As3Pt3Rh4Sb in P-6m2; the learned potential PET-MAD, at its own relaxed structure and not DFT's; MLIP-relaxed volume: 15.92 A^3/atom; MLFF formation energy at the MLFF-optimized geometry: -0.294 eV atom⁻¹; energy above hull after MLIP-only relaxation: 149 meV/atom
AsCaNbSe in P6_3mc; a calculation of effective masses (r2SCAN on HSE06's structure, without spin-orbit coupling); lowest hole effective mass in any crystal direction: 0.35 m0; maximum eigenvalue of the hole effective-mass tensor: 0.35 m0; splitting between the top two valence bands at the VBM: 1.33 eV; minimum interband spacing to the next-higher band over near-edge electron states: 0.35 eV; closest approach in energy of the top valence band to the next lower band around the VBM: 0.92 eV; r2SCAN mean effective mass m* of the heavier carrier type: 0.92 m0
farringtonite Mg3(PO4)2 in P21/c; r²SCAN; E_form: -2.9 eV atom⁻¹; vs observed: formation enthalpy -3780 kJ/mol (powder, 298 K, tabulated thermochemical value)
CrGaO3 in R3c; r2SCAN+U; maximum local magnetic moment: 2.47 μB; Js: 0.72 T; energy of the lowest non-ferromagnetic order relative to the ferromagnetic state: 6 meV per magnetic atom
BiCr2NaO8 in I-4m2; r²SCAN; net magnetic moment μ: 0.0 Bohr magnetons per atom
brannerite-type zinc metavanadate; r2SCAN+rVV10; atomic volume: 11 A^3/atom; vs observed: ZnV2O6 (C2): volume 11.07 Å³/atom (diffraction)
AgHoSb2 in P4/nmm; r2SCAN+rVV10 (remark: 4f moments left out); net magnetic moment μ: 0.0 Bohr magnetons per atom; vs observed: saturation moment per atom 2.175 μB (in a saturating field, in the basal plane, 2 K, magnetisation)
MgZn(SeCN)4 in P-1; r²SCAN; E_form: 0.0 eV atom⁻¹
NaNbN2 in Pna21; r²SCAN; E_form: -1.0 eV atom⁻¹
Ti2Be3 in Fdd2; a learned potential, on a structure that the potential relaxed and DFT didn't; V_MLIP (MLIP-relaxed geometry, not DFT-relaxed): 11.91 A^3/atom; energy of formation ΔEf from a machine-learned interatomic potential at the geometry optimized with that potential rather than DFT: -0.080 eV atom⁻¹; MLP-predicted formation energy with respect to competing phases for a structure relaxed by the MLP only, without DFT: 70 meV/atom
Br2ClK in P4/mmm, gap: HSE06, wavelength: 589, thickness: 500; r2SCAN+rVV10 with independent particles and HSE06's gap, at long wavelengths; long-wavelength refractive index (IPA): 1.87; zero-frequency birefringence at the independent-particle level: 0.949
alpha-lithium magnesium nitride in F-43m; rev-vdW-DF2; calculated min. direct gap: 2.48 eV; vs observed: LiMgN (alloy, Fm-3m): band gap 3.2 eV (photoacoustic spectroscopy)
Cl6NaTaXe2 in Fm-3m; DD-r2SCANH with spin-orbit coupling; energy by which the lowest direct gap exceeds the band gap with the DD-r2SCANH functional: 0.11 eV
K2WSe4 (potassium tetraselenotungstate) in Pnma, element: K; a learned potential, harmonic, on a structure that the potential relaxed and DFT didn't; lowest Γ-point optical phonon frequency from a machine-learned potential (negative if imaginary): 17 1/cm; highest Γ-point phonon frequency without LO-TO splitting (machine-learning potential): 329 1/cm; lowest cell-doubling zone-boundary phonon frequency (MLIP, imaginary modes shown as negative): 13 1/cm; imaginary soft-mode frequency from an ML potential (most negative value, 0 if none): 0 1/cm; upper limit of the phonon spectrum predicted by an ML potential: 330 1/cm; average phonon frequency from a machine-learning interatomic potential: 125 1/cm
Au3NaS2 in R-3m; r²SCAN; net magnetic moment μ: 0.0 Bohr magnetons per atom
BaCu2P2 in I4/mmm; GGA-PBEsol; E_form: -0.6 eV atom⁻¹
CaHg6Zr in Fm-3m; r²SCAN; crystallographic density Dx: 12.19 g/cm3; E_coh per atom: 1.57 eV atom⁻¹; Fermi-level density of states: 0.674 per eV per atom
nepheline (AlNaO4Si); r2SCAN+rVV10; static dielectric constant: 7; vs observed: static permittivity 6.82 (nepheline, natural mineral)
NNb2Se2 in R-3m; r2SCAN+rVV10; E_form: -1.1 eV atom⁻¹
Be3Co2Ni in Cmcm, element: Ni; a learned potential, harmonic, on a structure that the potential relaxed and DFT didn't; lowest Γ-point optical phonon frequency from a machine-learned potential (negative if imaginary): 148 1/cm; highest Γ-point phonon frequency without LO-TO splitting (machine-learning potential): 518 1/cm; lowest cell-doubling zone-boundary phonon frequency (MLIP, imaginary modes shown as negative): 103 1/cm; imaginary soft-mode frequency from an ML potential (most negative value, 0 if none): 0 1/cm; upper limit of the phonon spectrum predicted by an ML potential: 522 1/cm; average phonon frequency from a machine-learning interatomic potential: 356 1/cm
FrO6TaU in P2_1; GGA-PBEsol; crystallographic density Dx: 7.80 g/cm3
F2HLi3Pd in R3m; r²SCAN; energy above the convex hull of competing phases: 67 meV/atom; Fermi-level density of states: 0.09 per eV per atom
ZnInGa3 in I4mm; GGA-PBEsol; electron-phonon-coupling-weighted log-average phonon energy: 6.6 meV; London penetration depth λL in the clean limit: 34 nm; ξ0 (clean limit): 210 nm; superconducting gap anisotropy on the Fermi surface: 26 %; λ⟨ω²⟩: 101 meV²
Ba2BiBrCl6 in Imm2; r2SCAN+rVV10; atomic volume: 29 A^3/atom
Ba2I2O in P4_2/m; HSE; calculated min. direct gap: 3.61 eV
NaSn2As3 in P-3m1; r²SCAN; E_form: -0.2 eV atom⁻¹
Br4Cs2Sr in I-42d; r2SCAN+rVV10; net magnetic moment μ: 0.0 Bohr magnetons per atom
CsLaNb2O7 in Pmc2_1; a switching path (energies and Berry phases in r2SCAN); intrinsic coercive electric field Ec: 1.6 MV/cm
Cs2BiH in Pnma; G₀W₀@r2SCAN (with r2SCAN's spin-orbit coupling added); minimum vertical band gap from one-shot GW with spin-orbit coupling: 1.66 eV; calculated Eg,dir − Eg (G0W0+SOC): 0.00 eV
Ag3NbS4 in P-43m, temperature: 600, bands: hse06, doping: 21; Boltzmann transport with scattering in proportion to the density of states (r2SCAN's bands fitted to HSE06's, with spin-orbit coupling); thermoelectric power for 10²¹ electrons/cm³ at 600 K assuming a relaxation time inversely proportional to the density of states: -83 μV/K; S (p-type, 10²¹ cm⁻³, 600 K, 1/τ ∝ DOS): 88 μV/K
AgCd2AlTe4 in I-42m; r2SCAN+rVV10; E_form: -0.5 eV atom⁻¹
RbPbBr3 (rubidium lead bromide) in R-3; r2SCAN+rVV10; E_form: -1.4 eV atom⁻¹